Computed values

1. Au9Li in Pmmm: optPBE-vdW ΔH_f -0.12 eV/atom
2. CaO6Sn2Zn3 in P4mm: PBEsol+D3(BJ) (remark: doubtful: it includes the strain energy of another functional's geometry) ΔH_f -1.43 eV/atom
3. alpha-NiMoO4 in C2/m: BLYP computed bandgap energy 1.20 eV [lab value: band gap = 2.35 eV (monoclinic alpha-NiMoO4, powder, UV-Vis absorption)]
4. F2I2Rb2Sr in I4/mmm: SevenNet-0 (machine-learned potential) bulk modulus B 19 GPa
5. C6H6N4O2 in P-1, at 4 GPa: rVV10 atomic volume 8.0 Å^3/atom [lab value: C6H6N4O2 (P-1) at ambient pressure: volume = 9.31 Å³/atom (153 K, diffraction)]
6. ordered In1.25Ga0.75NAs in R3m: r²SCAN density ρ 6.011 g/cm^3, mean distance to the closest neighbouring atom 2.248 Å, lattice parameter along the a axis 3.793 Å, unit cell dimension c 75.78 Å, average N-site bond length (4 nearest neighbors) 2.227 Å
7. Fe8Ru in I4/mmm: PBEsol (remark: doubtful) ΔH_f 0.08 eV/atom
8. AgF, two-dimensional structure: LAK IP 5.37 eV
9. Nb2Ru in P-3m1: r²SCAN atomic volume 16.4 Å^3/atom
10. 2H β-GaSe, +0.5% uniaxial strain along [0001]: B3LYP computed minimum direct energy gap 2.221 eV, median energy of optical transitions 5.911 eV [lab value: unstrained GaSe (P63/mmc): smallest direct gap = 1.97 eV (powder, diffuse reflectance)]
11. Al2In4Sr3 in C2/m: PET-OMAD-S (machine-learned potential) atomic volume 28.1 Å^3/atom
12. Hf3S4Se4V in P-3m1: rev-vdW-DF2 atomic volume 22.3 Å^3/atom